{"compound": "rhombohedral RbCrF6", "space_group": "R-3", "method": "r2SCAN", "cell parameter a [angstrom]": 7.459, "unit-cell edge length c [angstrom]": 7.441, "calculated density [g/cm^3]": 3.494, "mean distance to the closest neighbouring atom [angstrom]": 1.915}
{"compound": "monoclinic Ba5SrO2Se4", "space_group": "C2/m", "method": "BEEF-vdW", "volume [Å3/atom]": 31.6}
{"compound": "rhombohedral HfNbCN", "space_group": "R3m", "method": "HSE06", "volume [Å3/atom]": 11.4}
{"compound": "monoclinic RbGaGeBr2Cl4", "space_group": "C2", "method": "TPSSh", "calculated band gap Eg [eV]": 3.32}
{"compound": "triclinic Hf2Te2Se5S3", "space_group": "P1", "method": "SevenNet-l3i5+D3(BJ) (machine-learned potential)", "bulk modulus B [GPa]": 32}
{"compound": "cubic germanium telluride", "experiment": "volume = 27.27 Å³/atom (diffraction)", "method": "LDA", "volume [Å3/atom]": 25.3}
{"compound": "InCdBiBr6", "space_group": "P312", "method": "HSE06", "calculated density [g/cm^3]": 4.504, "mean distance to the closest neighbouring atom [angstrom]": 2.869, "cell parameter a [angstrom]": 7.305, "unit-cell edge length c [angstrom]": 7.306, "mean separation ⟨d⟩ between bromine and its 2 closest neighbors [angstrom]": 2.837}
{"compound": "monoclinic SrInClBr2", "space_group": "P2_1/m", "system": "-2.4% isotropic strain within the (001) plane", "method": "r2SCAN", "distance from strontium to the furthest atom in its first coordination sphere [angstrom]": 3.134, "lattice strain perpendicular to the (001) planes [%]": 2.504}
{"compound": "monoclinic Ba2N2F", "space_group": "C2/c", "system": "+2% isotropic strain within the (001) plane", "method": "LDA", "density of states within about 0.2 eV of the Fermi energy [states/eV per atom]": 0.415}
{"compound": "monoclinic SrCa5Se6", "space_group": "C2/m", "method": "v2-sregTM", "directional harmonic mean hole mass ⟨1/mh*⟩⁻¹ [m_e]": 0.438}
{"compound": "BaCu2P4", "space_group": "I4/mmm", "method": "HSE06", "bulk modulus B [GPa]": 79}
{"compound": "L12 CrNi3", "space_group": "Pm-3m", "method": "PBEsol", "volume [Å3/atom]": 10.7}